We ran rSCAN on YSc2InN4 [I-4m2] and found that its computed direct gap Eg,dir is 1.152 eV.
When rhombohedral HfSiC₂ [R3m] (uniaxially strained by +1% along [11̄00]) is calculated with HSE06@PBE, the computed direct gap Eg,dir is 2.123 eV.
When monoclinic La₂Si₂O₇ [P2₁/m] (+1.5% biaxial strain in (001), no Poisson relaxation) is calculated with HSE, the computed direct gap Eg,dir is 6.603 eV.
When trigonal InSc₂N₃ [P3̄m1] (+2% biaxial strain in (101̄0), no Poisson relaxation) is calculated with HSEsol, the computed direct gap Eg,dir is 2.526 eV.
We ran r²SCAN on YPb2NbO6 [P4/mmm] and found that its computed direct gap Eg,dir is 1.497 eV.
When trigonal Se (shear strain of +2.25% between the [11̄00] and [0001] directions) is calculated with HSE, the computed direct gap Eg,dir is 1.088 eV. In the lab, unstrained Se (P3221) shows a smallest direct gap of 1.95 eV (at an unstated temperature).
When monoclinic GeSi₅ [C2/m] (uniaxially strained by -3% along [010]) is calculated with r²SCAN, the computed direct gap Eg,dir is 0.572 eV.
We ran GW (G0W0 from PBEsol) on hexagonal La₂O₃ (+2.25% biaxial strain in (0001), no Poisson relaxation) and found that its computed direct gap Eg,dir is 5.524 eV. In experiments on La2O3 (C-form, Ia-3), the optical gap is 5.6 eV (film, onset of strong absorption, UV absorption edge).
We ran HSE06@PBE on monoclinic Al₂GaN₃ [Cm] (uniaxially strained by -3.6% along [100]) and found that its computed direct gap Eg,dir is 4.483 eV. When Al2GaN3 (alloy, P63mc) is measured, the band gap is 4.87 eV (film, optical transmittance and reflectance).
When K3ScCl6 [Fm-3m] is calculated with DFT-LDA, the computed direct gap Eg,dir is 3.898 eV.
We ran HSE06@PBE on tetragonal NaSbO₂ [P4mm] (biaxially strained by -2% in the (110) plane) and found that its computed direct gap Eg,dir is 1.921 eV.
We ran GGA-PBE on rhombohedral Zr₃La₄O₁₂ [R3̄] (+1.6% biaxial strain in (101̄0), no Poisson relaxation) and found that its computed direct gap Eg,dir is 3.929 eV.
When Mg2SnGeN4 [Pc] (+1% biaxial strain in the (001) plane) is calculated with HSE06@PBE, the computed direct gap Eg,dir is 2.949 eV.
When half-Heusler SnPtTi [F4̄3m] (+3% biaxial strain in (001), no Poisson relaxation) is calculated with GW (G0W0 from PBE), the computed direct gap Eg,dir is 1.593 eV.
We ran HSE on monoclinic ordered Sc₀.₅In₀.₅N [C2/m] and found that its computed direct gap Eg,dir is 2.605 eV.
We ran HSEsol on wurtzite MgS [P6₃mc] and found that its computed direct gap Eg,dir is 4.420 eV.
When Mg2ZnO3 [I4/mmm] is calculated with GW (G0W0 from PBE), the computed direct gap Eg,dir is 5.315 eV.
We ran r²SCAN on trigonal Zn₆SeTe₅ [P3m1] (uniaxially strained by -1% along [11̄00]) and found that its computed direct gap Eg,dir is 1.181 eV.
When rhombohedral ordered In₀.₅Al₀.₅Sb [R3m] (shear strain of +6.75% between the [11̄00] and [0001] directions) is calculated with PBEsol+D3, the computed direct gap Eg,dir is 0.436 eV.
We ran PBE+D4 on trigonal Cd₆SSe₅ [P3m1] and found that its computed direct gap Eg,dir is 0.607 eV.
When Zn2SSe [P-4m2] is calculated with PBEsol+U, the computed direct gap Eg,dir is 1.638 eV.
When tetragonal NbAlSr₂O₆ [P4/mmm] is calculated with HSE06@PBE, the computed direct gap Eg,dir is 3.099 eV.
When rhombohedral ordered In₀.₅Ga₀.₅S [R3m] (biaxially strained by +2% in the (0001) plane) is calculated with HSE06@PBE, the computed direct gap Eg,dir is 1.137 eV.
We ran PBEsol+U on Pb2SnTiO6 [R3m] and found that its computed direct gap Eg,dir is 2.688 eV.
We ran HSE06@PBE on tetragonal ordered Sn₀.₁₂₅Si₀.₈₇₅ [P4̄m2] and found that its computed direct gap Eg,dir is 0.861 eV.
When monoclinic BiSbO₄ [P2₁/c] (biaxially strained by -3% in the (001) plane) is calculated with HSE06@PBE, the computed direct gap Eg,dir is 2.785 eV.
We ran PBE+D3(BJ) on tetragonal SrNa₄Se₂F₂ [P4/mmm] (lattice parameters set to Na₄SrTe₂F₂ values) and found that its computed direct gap Eg,dir is 1.516 eV.
We ran HSE06@PBE on wurtzite AlN [P6₃mc] (lattice parameters set to GaN values) and found that its computed direct gap Eg,dir is 4.816 eV. In experiments on unstrained AlN (P63mc), the band gap is 6.1 eV.
When 2H-MoTe2 [P63/mmc] (-1% biaxial strain in the (0001) plane) is calculated with rev-vdW-DF2, the computed direct gap Eg,dir is 1.104 eV. Experiment gives MoTe2 (P63/mmc) a smallest direct gap of 1.06 eV (roughly, as the A exciton's energy, at an unstated temperature, by spectroscopic ellipsometry, on exfoliated multilayer flakes).
When monoclinic AlGaInSb₃ [Cm] is calculated with PBE+D3, the computed direct gap Eg,dir is 0.151 eV.
We ran DFT-LDA on InGaP2 [P3m1] (-1.6% uniaxial strain along [0001]) and found that its computed direct gap Eg,dir is 0.512 eV. As measured, unstrained Ga0.5In0.5P (alloy, F-43m) has a band gap of 1.98 eV.
We ran HSE06@PBE on rhombohedral AlGaO₃ [R3̄] (at 4.5 gigapascals) and found that its computed direct gap Eg,dir is 6.181 eV. In the lab, AlGaO3 (alloy, R-3c) shows a band gap of 6.45 eV (film, XPS energy-loss onset).